crystal & symmetry & case & theory & calculated smallest direct gap [eV] & experiment \\
\hline
ZnO & - & - & PBE+U & 1.122 & band gap 3.2 eV (bulk) \\
tetragonal AlB₃N₄ & P-4m2, tetragonal & biaxially strained by -0.75% in the (100) plane & LDA & 3.323 & - \\
tetragonal Al₂GaN₃ & I4/mmm, tetragonal & uniaxial [100] strain of +2% & HSE06@PBE & 4.424 & Al2GaN3 (alloy, P63mc): band gap 4.87 eV (film, optical transmittance and reflectance) \\
CdZnTe2 & P-4m2 & - & GGA-PBEsol & 0.820 & - \\